According to r2SCAN, TbCr4Al8 [I4/mmm] has a shear modulus of elasticity of 86 GPa and a Young's modulus of elasticity of 200 GPa.

At the HSE06 level, zinc-blende gallium antimonide [F-43m] shows a computed band gap of 0.77 eV. In the lab, GaSb (F-43m) shows a band gap of 0.81 eV (zincblende, 4 K).

At the r2SCAN level, a (31-1)-oriented surface of V2Cr2C3 [C2/m] shows a vacuum work function of 4.38 eV.

At the r2SCAN+DMFT at 600 K with a fixed double counting level, Sr2Fe2Sn2N [C2/m] shows a share of the density of states projected onto magnetic ions at the poorer gap edge in dynamical mean-field theory (0 if there is no gap or a wide band sets it) of 0.00 % and a site-averaged persistent magnetic moment μ_Fe in DMFT of 1.01 μB.

At the HSE06 level, scheelite-type zirconium germanate shows a computed band gap of 5.78 eV.

At the r2SCAN level, cobalt pentlandite (Co9S8) shows a V/N of 13.5 A^3/atom. When Co9S8 (Fm-3m) is measured, the volume is 14.39 Å³/atom (diffraction).

At the r2SCAN level, Ti2Cr4Si5 [Ibam] shows an enthalpy of formation of -0.48 eV per atom.

According to r2SCAN, LaPtSi [I41md] has a mass density of 9.02 g/cc, an E_hull (compound itself excluded from the hull) of -62 meV per atom, a cohesive energy of 6.01 eV per atom and a density of states at the Fermi level of 0.63 per eV per atom.